DFT results

crystal; symmetry; case; method; remark; result; measured
AgIn3Sb2Te2; P-4m2; +2% biaxial strain in the (001) plane; BLYP; -; theoretical band gap 0.00 eV; -
Nb3Co2In3; P-62m; -; HSE; -; theoretical band gap 0.00 eV; -
Lu2AgSn; Fm-3m, No. 225; on the lattice of Y2AgSn; GGA-PBEsol; -; "electron-phonon mass enhancement parameter λ 0.805; 300 K electron mean free path 2.037 nm"; -
Li2TlSbBr6; R-3, No. 148; -; r²SCAN+rVV10+SOC; -; volume 31.7 Å^3/atom; -
BeZnSeTe; Pmm2, No. 25; +3.6% uniaxial strain along [001]; r²SCAN; -; "total energy per atom referenced to zero strain 6.161 meV/atom; uniaxial normal stress (compression negative) 2.499 GPa"; -
ScZr2MgN; P4/mmm, No. 123; +0.8% biaxial strain in the (001) plane; HISS; -; lowest optical-branch frequency at the BZ center (negative for an imaginary mode) 193.6 cm⁻¹; -
ZrPtNiZn; I-4m2, No. 119; -; HSE; -; E_f -0.70 eV/atom; -
Mg2Zn3O5; R3m; -; MACE-MPA-0 (machine-learned potential); -; lowest optical-branch frequency at the BZ center (negative for an imaginary mode) 63.74 cm⁻¹; -
La2FeAlO6; I4/m; -; HSE; "not the ground state; doubtful: two programs disagree under PBEsol"; net spin moment 0.50 μB/atom; -
MgMn2O8; P-3m1, No. 164; -; r²SCAN+D3(BJ); without LO-TO splitting; top zone-centre optical mode 1041 cm⁻¹; -
Sc2MgZn; P4/mmm, No. 123; -; HSEsol; -; theoretical band gap 0.00 eV; -
HfRu2Ge; P4/mmm, No. 123; -; HSE; -; theoretical band gap 0.00 eV; -
In3GaS4; R3m; -; MACE-MPA-0+D3(BJ) (machine-learned potential); -; "C44 7.33 GPa; Voigt-Reuss-Hill Poisson ratio ν_VRH 0.208"; -
L12 MnNi3; -; -2% uniaxial strain along [110]; TPSS; -; theoretical band gap 0.00 eV; unstrained MnNi3 (ordered fcc, Pm-3m): band gap = 0 eV (metallic, no gap)
Ca2SiAl; Cmcm, No. 63; -; HSE; -; electronic density of states near the Fermi level (within about 0.2 eV) 0.422 states/eV per atom; -
Pb5SeTe4; R3m, No. 160; -; PET-OMat-S (machine-learned potential); doubtful: it relaxed to a cell whose proportions differ from the given one's by over 8%; E_f -0.30 eV/atom; -
delafossite PdCoO2; R-3m, No. 166; -1.6% biaxial strain in the (10-10) plane; GGA-PBEsol; without LO-TO splitting; top zone-centre optical mode 723 cm⁻¹; unstrained PdCoO2 (delafossite, R-3m): highest zone-centre phonon = 730 cm⁻¹ (single crystal)
indium vanadate-III; -; -; evGW0@r²SCAN; -; theoretical band gap 5.97 eV; -
TaNbN2; Cmc21, No. 36; -; PET-OMAD-S (machine-learned potential); -; E_f -1.36 eV/atom; -
Ta2AlCo5; C222, No. 21; -; r²SCAN; -; first-shell Al bond distance (max.) 2.755 Å; -
Li4IrO4; C2/m, No. 12; -; GGA-PBEsol; "not the ground state; without LO-TO splitting"; top zone-centre optical mode 773 cm⁻¹; -
cadmium silicon phosphide (CdSiP2); Pna21, No. 33; on the lattice of ZnSiP2; HSE; -; "mean distance to the closest neighbouring atom 2.245 Å; average distance from the Cd site to its 4 nearest neighbors 2.465 Å"; -
BeZn2Te3; P3m1, No. 156; at 0.5 GPa; HSEsol; -; theoretical minimum direct band gap 2.786 eV; -
Sr2Ga2Al2Te5S3; P1; -; r²SCAN; -; me* 0.36 mₑ; -